Within HSE06@PBE, rhombohedral InBN2 (R3m) is found to have a calculated minimum direct band gap of 1.899 eV.

Within LAK, tetragonal ordered Ga0.6Al0.4N (I-4m2) is found to have an orientationally averaged effective hole mass (harmonic average) of 0.611 m₀.

Within revPBE, GeSiC2 (P3m1) is found to have a calculated band gap of 2.39 eV.

Within LAK, rhombohedral ordered Sn0.5Si0.5O2 (R-3m) (remark: doubtful) is found to have an orientationally averaged effective hole mass (harmonic average) of 3.930 m₀.

monoclinic CuZn2O3 (copper zinc oxide) (Cm) was studied in vdW-DF-C09, where its net magnetization equals 0.00 μ_B/atom.

Within DFT (PBEsol), orthorhombic H2Cd2SiO5 (Imm2) (at the lattice parameters of H2Zn2SiO5) is found to have an orientationally averaged effective hole mass (harmonic average) of 2.133 m₀.

Within HSE06@PBE, gamma-H2CdO2 is found to have a calculated minimum direct band gap of 3.342 eV.

rhombohedral ordered Sc0.5Ga0.5N (R-3m) was studied in GW (G0W0@PBE), where its calculated minimum direct band gap equals 3.943 eV.

MgGeN2 (R3m) was studied in PET-OMAD-S (machine-learned potential) (remark: without LO-TO splitting), where its highest phonon wavenumber at q = 0 (without LO–TO splitting) equals 811 1/cm.

Within r2SCAN meta-GGA, tetragonal Cd2HgS3 (cadmium mercury sulfide) (I-4m2) (-2% (001) biaxial strain) is found to have a wavenumber of the lowest-lying optical phonon at the Brillouin zone centre (negative if imaginary) of 26.06 1/cm.

monoclinic Sn4NF4Cl (Cm) was studied in DFT-LDA, where its calculated minimum direct band gap equals 1.698 eV.

Within PW91, Mo (P63/mmc) is found to have a volume of 16.1 A^3/atom. Measurements on Mo (Im-3m) find a volume of 15.59 Å³/atom (diffraction).